Computed values

[DFT-LDA] GaSe in I4/mcm, +2.4% uniaxial strain along [110], other dimensions held: calculated band gap Eg = 0.00 eV; vs measured: unstrained GaSe (layered bulk, P-6m2): band gap = 2.1 eV (photoluminescence)
[DFT (PBE)] zirconium selenide ZrSe2, freestanding sheet, uniaxial strain of -2.4% parallel to the shortest primitive vector: calculated band gap Eg = 0.26 eV
[PBE0] MgHgSeTe in Pmm2: calculated band gap Eg = 1.82 eV
[vdW-DF-cx] tungsten telluride WTe2 in #31: calculated band gap Eg = 0.00 eV; vs measured: WTe2 (1T' monolayer, Pmn21): band gap = 0.06 eV (monolayer, film, doped, ARPES)
[r2SCAN meta-GGA] C1 Hf1 N1 Ti1 in #8, uniaxially strained by +0.75% along [010]: calculated band gap Eg = 0.00 eV
[HSE06@PBE] MgZnHfSnO6 in R3: calculated band gap Eg = 4.99 eV
[r2SCAN meta-GGA] intermetallic CuCo6Ni5 in #156: calculated band gap Eg = 0.00 eV
[DFT-LDA] Ni2CuIn in F-43m: calculated band gap Eg = 0.00 eV